alpha-Ta2C (P-3m1)
functional: DFT (PBEsol)
average volume per atom: 14 Å^3/atom
experiment: volume = 13.77 Å³/atom (293 K, diffraction)

Ga8Te3Se5 (P3m1)
functional: rev-vdW-DF2
average volume per atom: 27 Å^3/atom